Computed values

1. BrCl₅CsIn₂Rb [Imm2, no. 44]: PBEsol cell volume per atom 33.1 A^3/atom
2. O₂Si [C2/c, no. 15], -1.5% axial strain in the [100] direction: non-SCC DFTB (tight binding) cell volume per atom 13.9 A^3/atom [lab value: unstrained O2Si (P3121): volume 12.56 Å³/atom (diffraction)]
3. Mg2AsCl [P3m1], -2.4% biaxial strain in the (0001) plane: MACE-MPA-0+D3(BJ) (machine-learned potential) cell volume per atom 22.0 A^3/atom
4. Au₃Cd₂ [C2/m, no. 12], -1% axial strain in the [010] direction: PBEsol cell volume per atom 17.9 A^3/atom
5. WC-type MoN [P6̄m2, no. 187], biaxially strained by -3% in the (101̄0) plane: r2SCAN cell volume per atom 9.7 A^3/atom [lab value: unstrained MoN (P63mc): volume 10.01 Å³/atom (diffraction)]
6. AsGa₂Sb [Pmn2₁, no. 31]: r²SCAN+rVV10 cell volume per atom 25.4 A^3/atom
7. N₂SiZn [R3m, no. 160], biaxially strained by -1.2% in the (0001) plane: PET-OMat-S+D3(BJ) (machine-learned potential) cell volume per atom 10.3 A^3/atom
8. Be₂Ga₂ScTa [P3̄m1, no. 164], under 4 GPa: PBEsol cell volume per atom 13.8 A^3/atom
9. InGaAl2O6 [Cm], -1% uniaxial strain along [100]: MACE-MPA-0 (machine-learned potential) cell volume per atom 11.1 A^3/atom
10. S₃SeSn₂ [Cm, no. 8], under 1.5 GPa: r²SCAN+rVV10 cell volume per atom 22.8 A^3/atom
11. Ga₂InN₃ [P3̄m1, no. 164]: CHGNet 0.3.0 (machine-learned potential) cell volume per atom 10.8 A^3/atom
12. CoIr₂Ru [C2/m, no. 12]: PBE cell volume per atom 13.5 A^3/atom